Simulation summary

When rock-salt SrO (Fm-3m) is calculated with hybrid DFT (HSE06), the average volume per atom is 17.1 Å^3/atom. Experiment gives SrO (Fm-3m) a volume of 17.01 Å³/atom (diffraction).
We ran DFT (r2SCAN) on orthorhombic CsCu4P2 (Cmmm) and found that its average volume per atom is 19.3 Å^3/atom.
We ran DFT (r2SCAN) on tetragonal Li5PtBi2 (P-4m2) and found that its average volume per atom is 18.1 Å^3/atom.
When K3TaS4 (I-43m) is calculated with DFT (r2SCAN), the average volume per atom is 29.2 Å^3/atom. In experiments on K3TaS4 (Pnma), the volume is 29.71 Å³/atom (293 K, diffraction).